Calculated properties

When Zn₂IrSc₃ (P4/mmm) is calculated with LDA, the mean atomic volume is 16.6 Å³ per atom. We ran PBEsol on WInN₃ (Pmc2₁) (on the lattice of YWN3) and found that its median optical transition energy is 3.565 eV. We ran HSE06 on Al₂CuPtTi₂ (P6̄m2) (-0.8% uniaxial strain along [1-100]) and found that its mean atomic volume is 14.9 Å³ per atom. When RhNi3Cu4 (I4/mmm) (at 5 GPa) is calculated with r²SCAN+rVV10, the magnetic moment per atom is 0.26 μB/atom. When ULu₆O₁₂ (R3̄) is calculated with HISS (remark: doubtful), the CBM effective mass is 8.94 mₑ. When ULi₄O₅ (I4/m) is calculated with SevenNet-0+D3(BJ) (machine-learned potential), the mean atomic volume is 9.8 Å³ per atom. We ran HSE12s on TaSn2S6 (R-3) (+2.25% shear strain between [11-20] and [0001]) and found that its DOS within ~0.2 eV of E_F is 0.194 states/eV per atom. We ran r2SCAN on AlScSi₂ (P3̄m1) (on the lattice of YAlSi2) and found that its theoretical bandgap energy is 0.00 eV. We ran r²SCAN+SOC on AuScCd (P6̄2m) (on the lattice of MgScAu) and found that its DOS within ~0.2 eV of E_F is 0.702 states/eV per atom. When InNbTaC (P3̄m1) is calculated with LDA, the DOS within ~0.2 eV of E_F is 0.426 states/eV per atom. When HgNa₄P₂ (R3̄m) (+0.75% uniaxial strain along [0001]) is calculated with PBEsol+D3(BJ), the CBM effective mass is 0.22 mₑ. When Mg4IrAuIn2 (P-6m2) is calculated with LDA, the theoretical bandgap energy is 0.00 eV. We ran r2SCAN on Sr3Sb2O8 (R-3m) (-1% biaxial strain in the (0001) plane) and found that its strain perpendicular to the (0001) plane is 0.613 %. When C₄H₄GaI₃N₂ (P1̄) is calculated with HSE06+D3(BJ), the theoretical minimum direct band gap is 3.361 eV. When CdCuGe₂As₄ (I4̄) (-1.2% biaxial strain in the (001) plane) is calculated with PBEsol, the E(ε) − E(0) is 1.400 meV/atom and the half-trace of the in-plane stress tensor (compression negative) is -0.902 GPa. We ran PET-MAD-S 1.6 (machine-learned potential) on Tl₅Ir₂Ba (Immm) (at 3 GPa) and found that its mean atomic volume is 24.8 Å³ per atom. When germane (GeH₄) (C2/c) is calculated with r²SCANh, the theoretical bandgap energy is 2.01 eV. We ran PBEsol+DMFT on Al₃AgTi (P3m1) (at 5 GPa) and found that its theoretical bandgap energy is 0.00 eV. We ran MACE-MPA-0 (machine-learned potential) on Al₄Cu₂Ni (Cmmm) (on the lattice of IrCu2Al4) and found that its bulk modulus is 97 GPa. We ran HSE06 on Ca2CoAlO6 (C2/m) (remark: doubtful: the run may have ended in a false, metastable or unconverged electronic or spin state) and found that its theoretical bandgap energy is 0.00 eV. We ran PET-OMat-S (machine-learned potential) on Ta₅C₃P₂ (R3̄m) (+3% uniaxial strain along [0001]) and found that its mean atomic volume is 13.2 Å³ per atom. When AlB2-type chromium diboride (+1.5% biaxial strain in the (0001) plane) is calculated with BEEF-vdW (remark: doubtful), the E(ε) − E(0) is 6.393 meV/atom and the half-trace of the in-plane stress tensor (compression negative) is 8.704 GPa. We ran r2SCAN on ordered PbGe₀.₇₅Sn₀.₂₅ (Cmm2) (+2% biaxial strain in the (100) plane) (remark: doubtful) and found that its E(ε) − E(0) is 4.344 meV/atom. When CuUAs₂ (P4/nmm) (+1.5% biaxial strain in the (001) plane, other dimensions held) is calculated with PBEsol, the magnetic moment per atom is 0.54 μB/atom. When unstrained CuUAs2 (P4/nmm) is measured, the saturation moment per atom is 0.3175 μB (single crystal, magnetisation). When Mg₆Ba₂Si₂Ge (Ima2) is calculated with PET-OMat-S (machine-learned potential), the bulk modulus is 40 GPa. We ran MACE-MPA-0 (machine-learned potential) on nickel indium sulfide (NiIn₂S₄) (I4̄) and found that its bulk modulus is 25 GPa. When Al₂Y₆CN (P4/mmm) is calculated with LDA, the mean atomic volume is 21.4 Å³ per atom. We ran PBEsol on PbCu₃ (I4/mmm) and found that its formation energy per atom is 0.25 eV/atom. When Ag₃NiO₆ (Cmmm) is calculated with CHGNet 0.3.0 (machine-learned potential) (remark: doubtful: it relaxed to a cell whose proportions differ from the given one's by over 8%), the mean atomic volume is 12.7 Å³ per atom. We ran sX-LDA on PtSnTiS₆ (P3̄1c) (on the lattice of HfSnPtS6) and found that its theoretical bandgap energy is 1.22 eV. When ψ-In₂Au₃ is calculated with MACE-MPA-0 (machine-learned potential), the mean atomic volume is 22.1 Å³ per atom. When Cu₄Zr₃Sc (I4/mmm) (I4/mmm order with 50% unlike pairs) is calculated with r2SCAN, the DOS within ~0.4 eV of E_F is 1.076 states/eV per atom and the energy relative to the P4/mmm ordering is 8.649 meV/atom.